Calculations on In3Al3SiS8 [P222] with hybrid DFT (HSE06) yield a calculated direct band gap of 1.20 eV.
Calculations on KLuO2 [R-3m] with hybrid DFT (HSE06) yield a calculated direct band gap of 5.45 eV.
With hybrid DFT (HSE06), we obtain for OsSbSe [P21/c] a calculated direct band gap of 1.94 eV.
Calculations on Bi2O2Te [I4/mmm] with r2SCAN+rVV10 yield a calculated direct band gap of 1.46 eV.
With hybrid DFT (HSE06), we obtain for La2Mo3O12 [C2/c] a calculated direct band gap of 5.26 eV, a calculated band gap in the presence of spin-orbit coupling of 5.26 eV, a density of 4.82 g/cm³ and an energy relative to the most stable decomposition products of 21 meV per atom. In experiments on La2Mo3O12 (C2/c), the band gap is 3.6 eV (crystalline La2Mo3O12 with isolated MoO4 tetrahedra, powder, diffuse reflectance) and the density is 4.77 g/cm³ (given as specific gravity).
With r2SCAN+U, we obtain for PtMoO4 [P21/c] a calculated direct band gap of 1.89 eV.
With hybrid DFT (HSE06), we obtain for CdSb2O6 [P-31m] a calculated direct band gap of 3.85 eV and a calculated band gap in the presence of spin-orbit coupling of 3.53 eV. As measured, CdSb2O6 (P-31m) has a band gap of 3.48 eV (powder, diffuse reflectance).
Calculations on KScO2 [P63/mmc] with hybrid DFT (HSE06) yield a calculated direct band gap of 6.04 eV, a density of 3.53 g/cm³ and an energy relative to the most stable decomposition products of -86 meV per atom. As measured, KScO2 (α-NaFeO2 type, R-3m) has a density of 3.46 g/cm³ (powder).
With hybrid DFT (HSE06), we obtain for Sm2MgSiO6 [P21/c] (remark: 4f levels left out) a calculated direct band gap of 6.51 eV and a calculated band gap in the presence of spin-orbit coupling of 6.35 eV.
With hybrid DFT (HSE06), we obtain for Lu2Te3 [Fddd] a calculated direct band gap of 1.16 eV and a calculated band gap in the presence of spin-orbit coupling of 0.80 eV.
With r2SCAN+rVV10, we obtain for InSb3O6(PO4)2 [R-3m] a calculated direct band gap of 3.13 eV.
With hybrid DFT (HSE06), we obtain for AlIrF6 [P21/c] a calculated direct band gap of 3.80 eV.